With DFT (r2SCAN), we obtain for Li8Ti12B32Cl in #166 a shear modulus G of 74 GPa and a Young's modulus of elasticity of 179 GPa. With DFT (r2SCAN), we obtain for YAgSe2 in #62 a shear modulus G of 23 GPa and a Young's modulus of elasticity of 60 GPa. Calculations on Ti3Si2N6 in R-3m with DFT (r2SCAN) yield a shear modulus G of 91 GPa and a Young's modulus of elasticity of 218 GPa. Calculations on NiV2O6 in C2/m with DFT (r2SCAN) yield a shear modulus G of 29 GPa and a Young's modulus of elasticity of 70 GPa. With r2SCAN+rVV10, we obtain for ZnBe3Se4 in #38 a shear modulus G of 47 GPa and a Young's modulus of elasticity of 116 GPa. Calculations on Li17GdTa18CO35 in #8 with DFT (r2SCAN) yield a shear modulus G of 112 GPa and a Young's modulus of elasticity of 276 GPa. With DFT (r2SCAN), we obtain for Mn5Ge3 in #193 a shear modulus G of 62 GPa and a Young's modulus of elasticity of 155 GPa. With DFT (r2SCAN), we obtain for NiRh3Al5O in #119 a shear modulus G of 103 GPa and a Young's modulus of elasticity of 262 GPa. With DFT (r2SCAN), we obtain for CaLu2Rh2GeSi2 in #63 a shear modulus G of 62 GPa and a Young's modulus of elasticity of 154 GPa. Calculations on Ba6CaNi2W3O18 in #164 with r2SCAN+U yield a shear modulus G of 73 GPa and a Young's modulus of elasticity of 186 GPa. Calculations on Fe3CoGa in #8 with DFT (r2SCAN) yield a shear modulus G of 79 GPa and a Young's modulus of elasticity of 204 GPa. Calculations on NiPdAl3 in #156 with DFT (r2SCAN) yield a shear modulus G of 84 GPa and a Young's modulus of elasticity of 210 GPa. Calculations on Ag2Cu2MgCdSi2Te8 in #1 with r2SCAN+rVV10 yield a shear modulus G of 18 GPa and a Young's modulus of elasticity of 48 GPa. Calculations on Fe2AlB2 in P4/mbm with DFT (r2SCAN) yield a shear modulus G of 173 GPa and a Young's modulus of elasticity of 424 GPa. Measurements on Fe2AlB2 (Cmmm) find a shear modulus of 107.7 GPa (298 K, mechanical resonance) and a Young's modulus of 264.5 GPa (298 K, mechanical resonance). Calculations on LiGdMg2(BF4)8 in #12 with r2SCAN+rVV10 yield a shear modulus G of 17 GPa and a Young's modulus of elasticity of 41 GPa. Calculations on LiHf2Ti4C3S6 in #12 with DFT (r2SCAN) yield a shear modulus G of 42 GPa and a Young's modulus of elasticity of 104 GPa. With DFT (r2SCAN), we obtain for Pd4Si in Cmmm a shear modulus G of 57 GPa and a Young's modulus of elasticity of 154 GPa. In the lab, Pd4Si (amorphous) shows a shear modulus of 35.5 GPa (293 K) and a Young's modulus of 87 GPa. Calculations on ZnGa5HfN7 in #21 with DFT (r2SCAN) yield a shear modulus G of 87 GPa and a Young's modulus of elasticity of 225 GPa. With r2SCAN+rVV10, we obtain for CsCuHfTe3 in #63 a shear modulus G of 20 GPa and a Young's modulus of elasticity of 49 GPa. Calculations on CuW2O6 in #155 with DFT (r2SCAN) yield a shear modulus G of 93 GPa and a Young's modulus of elasticity of 239 GPa. Calculations on TlSi9 in #166 with r2SCAN+rVV10 yield a shear modulus G of 50 GPa and a Young's modulus of elasticity of 125 GPa. Calculations on Ti7Pt6Cu3N3 in #221 with DFT (r2SCAN) yield a shear modulus G of 87 GPa and a Young's modulus of elasticity of 232 GPa. Calculations on NdAl3C3 in #194 with DFT (r2SCAN) yield a shear modulus G of 134 GPa and a Young's modulus of elasticity of 314 GPa. Calculations on Ge3MoTe3O2F16 in C2 with r2SCAN+D4 yield a shear modulus G of 11 GPa and a Young's modulus of elasticity of 29 GPa.